Calculations on BaSn2S5 in Pccn with r2SCAN0 yield a volume of 25.8 Å3/atom. Experimentally, it has a volume of 25.21 Å³/atom (293 K, diffraction). Calculations on CrB-type HfPt with DFT-r2SCAN yield a volume of 18.7 Å3/atom. When HfPt (Pm-3m) is measured, the volume is 16.85 Å³/atom (diffraction). With rev-vdW-DF2, we obtain for geikielite (MgTiO3) in R-3, rhombohedral a bulk modulus B of 168 GPa. Experiment gives it a bulk modulus of 161 GPa (single crystal, high-pressure single-crystal X-ray diffraction). With r2SCAN with spin-orbit coupling, we obtain for α-ZrW2O8 (r²SCAN-relaxed geometry) a calculated VBM–CBM gap of 4.12 eV. Experimentally, ZrW2O8 (P213) has an optical gap of 4.0 eV (at an unstated temperature). With DFT-PBEsol, we obtain for zero-dimensional perovskite Cs4PbBr6 in R-3c, rhombohedral a calculated smallest direct band-gap energy Eg,dir of 3.78 eV. In the lab, it shows an optical gap of 3.6 eV (powder, 295 K, diffuse reflectance). Calculations on monoclinic KAsSe2 in Cc, monoclinic with B3LYP yield an a-axis lattice constant of 8.027 Å, a b-axis length of 11.573 Å, a unit cell dimension c of 13.051 Å and a lattice parameter β of 107.21 °. Calculations on tetragonal KAg2SbS4 in I-42m, tetragonal with B3LYP yield a volume of 28.1 Å3/atom. Experiment gives KAg2SbS4 (I-42m) a volume of 25.01 Å³/atom (diffraction). Calculations on Fe2BP3O12 in P63/m with r2SCAN+D3 (remark: D3 may have made this false) yield an E_f of -2.25 eV per atom. Calculations on monoclinic GeP in C2/m with DFT-HSE06 (remark: it relaxed far from the starting structure) yield an a-axis lattice constant of 17.117 Å, a b-axis length of 3.616 Å, a unit cell dimension c of 9.912 Å and a lattice parameter β of 110.18 °. As measured, GeP (C2/m) has a = 15.14, b = 3.638, c = 9.19 Å (on the paper's own axes). With AM05, we obtain for tetragonal Na2Ti2As2O in I4/mmm, tetragonal a magnetic moment per atom of 0.00 μB per atom. Calculations on orthorhombic OsB2 in Pmmn with PBE0 yield an elastic stiffness coefficient c33 of 821 GPa, an elastic stiffness coefficient c44 of 211 GPa and an elastic stiffness coefficient c66 of 217 GPa. Calculations on AlO(OH) in Pmn21 with SCAN yield a bulk modulus B of 182 GPa. Experimentally, it has a bulk modulus of 152 GPa (powder, static compression). Calculations on monoclinic Na6Si3OS8 in P21/c, monoclinic with r2SCAN+D3 yield an a-axis lattice constant of 6.719 Å, a b-axis length of 14.193 Å, a unit cell dimension c of 17.273 Å and a lattice parameter β of 112.64 °. Calculations on monoclinic Cu2O(SO4) in C2/m, monoclinic with vdW-DF3-opt2 yield a spin moment at the Cu site of 0.49 μ_B. Measurements on it find an ordered moment of 0.86 μB (monoclinic dolerophanite, for Cu, 1.5 K, neutron powder diffraction). Calculations on trigonal CoBr2 in P-3m1, trigonal with PET-OMATPES (a learned potential that was trained on r2SCAN), at its own relaxed structure and not DFT's yield an E_f of -0.67 eV per atom. Measurements on CoBr2 (P-3m1) find a formation enthalpy of -220.9 kJ/mol, or -0.7632 eV/atom (C6, 298 K). Calculations on CdSc2S4 in Fd-3m with DFT-HSE06 yield an E_f of -1.77 eV per atom. Calculations on monoclinic MoF5 in C2/m, monoclinic with HSE06+D3 (remark: D3 may have made this false) yield an a-axis lattice constant of 9.560 Å, a b-axis length of 14.209 Å, a unit cell dimension c of 5.147 Å and a lattice parameter β of 95.53 °. Experimentally, it has a = 9.65, b = 14.245, c = 5.31 Å (293 K, powder XRD, on the paper's own axes). With rev-vdW-DF2, we obtain for C1b MnNiSb an E_f of -0.16 eV per atom. With HSEsol, we obtain for monoclinic CuHg(SeO3)2 in P21/c, monoclinic an E_f of -0.74 eV per atom. With DFT-PBEsol, we obtain for cubic TiFe in Pm-3m, cubic a magnetic moment per atom of 0.00 μB per atom. With vdW-DF3-opt2, we obtain for 1T-HfTe2 in P-3m1, trigonal an E_f of -0.81 eV per atom. Calculations on Hf3Ge2 in P4/mbm with revPBE yield a volume of 19.3 Å3/atom. With PET-OMATPES (a learned potential that was trained on r2SCAN), at its own relaxed structure and not DFT's, we obtain for tetragonal GdAg2 in I4/mmm, tetragonal a volume of 21.8 Å3/atom. Experimentally, GdAg2 (I4/mmm) has a volume of 21.84 Å³/atom (diffraction). With optB86b-vdW, we obtain for α-Mn3O4 an elastic stiffness coefficient c33 of 150 GPa, an elastic stiffness coefficient c44 of 42.0 GPa and an elastic stiffness coefficient c66 of 24.0 GPa.